{"formula": "YCoC", "sg": "#131", "case": "point defect N_C, 1 of 8 replaced", "xc": "HSE06 hybrid DFT", "remark": "doubtful", "net spin moment of the cell [μB]": 14.88}
{"formula": "(010) Be₂HgZnSe₄ surface", "sg": "#8", "case": "slab thickness = 7.7 Å", "xc": "HISS+SOC", "ionization energy [eV]": 6.57}
{"formula": "titanium trisulphide", "sg": "#11", "case": "point defect Y_Ti, 1 of 8 replaced", "xc": "vdW-DF2", "calculated widest gap near the Fermi level [eV]": 0.544, "calculated gap between filled and empty levels [eV]": 0.000, "observed": "undoped TiS3 (P21/m): band gap 0.9 eV (77 K, photocurrent spectroscopy)"}
{"formula": "Ca₂LaCu", "sg": "#99", "case": "point defect Au_Cu, 1 of 8 replaced", "xc": "HSE06 hybrid DFT", "density of states within about 0.4 eV of the Fermi level [states/eV per atom]": 0.906}
{"formula": "Ta₄ScV₇", "sg": "#20", "case": "mid pair", "xc": "DFT (PBEsol)", "remark": "doubtful: the average over energy may be far from the value at the Fermi level itself, and can even change the other way", "density of states within about 0.4 eV of the Fermi level [states/eV per atom]": 1.271}
{"formula": "In3Se4", "sg": "R-3m", "xc": "HSEsol", "density of states within about 0.4 eV of the Fermi level [states/eV per atom]": 0.151}
{"formula": "In₆AlGa₃P₄As₆", "sg": "#6", "xc": "PBE0", "remark": "doubtful: it includes the strain energy of another functional's geometry", "energy of mixing from In3Ga2P2As3 and In3Al2P2As3 in the R3m structure [meV/atom]": -2.086}
{"formula": "MnCo₇", "sg": "#225", "case": "point defect Vac_Co⁰ (next to 10 Co and 2 Mn), 32-atom supercell, Co-rich conditions", "xc": "DFT (PBEsol)", "formation energy [eV]": 2.02}
{"formula": "Rb₈SeSTe₂", "sg": "#10", "xc": "MACE-MPA-0+D3(BJ) (machine-learned potential)", "shear modulus (Hill average) [GPa]": 6.10, "Young's modulus (Hill average) [GPa]": 16.08, "highest zone-centre vibration of the computed cell [cm⁻¹]": 142.8, "energy of mixing from Rb4SeTe and Rb4STe in the R-3m structure [meV/atom]": 1.427, "Poisson's ratio (Hill average)": 0.318, "longitudinal speed of sound in a polycrystal [km/s]": 2.665}
{"formula": "Mg2PtSn", "sg": "P4/mmm", "case": "(110) surface, 8.9 Å film", "xc": "DFT-LDA", "work function [eV]": 3.90}
{"formula": "Ti₃Fe₂Zn", "sg": "#123", "xc": "r2SCAN meta-GGA", "density of states within about 0.4 eV of the Fermi level [states/eV per atom]": 0.488}
{"formula": "wolframite-type MgWO4", "sg": "P2/c", "case": "Si substituting for W, 1 in 4", "xc": "r2SCAN meta-GGA", "remark": "doubtful: it includes the strain energy of another functional's geometry", "substitution energy [eV]": 3.38}
{"formula": "(112̄0) TiVN surface", "sg": "#156", "case": "slab thickness = 4.3 Å", "xc": "r2SCAN meta-GGA", "surface energy [J/m²]": 2.93}
{"formula": "SnTeS₄", "case": "point defect Bi_Sn in a sheet, 1 of 12 replaced", "xc": "rMS-RPBEl", "remark": "doubtful", "net spin moment of the cell [μB]": 1}
{"formula": "GeP", "sg": "R3m", "xc": "PET-MAD-S 1.6 (machine-learned potential)", "remark": "doubtful: it includes the strain energy of another functional's geometry", "formation energy [eV per atom]": -0.01, "observed": "GeP (C2/m): formation enthalpy -21 kJ/mol (298.15 K)"}
{"formula": "In₆P₂As₃Sb", "sg": "#5", "case": "point defect Sb_P⁰ (site 1 of 2), 36-atom host supercell, chemical potentials taken from the elemental phases", "xc": "DFT-LDA", "remark": "doubtful: it includes the strain energy of another functional's geometry", "formation energy [eV]": 0.13}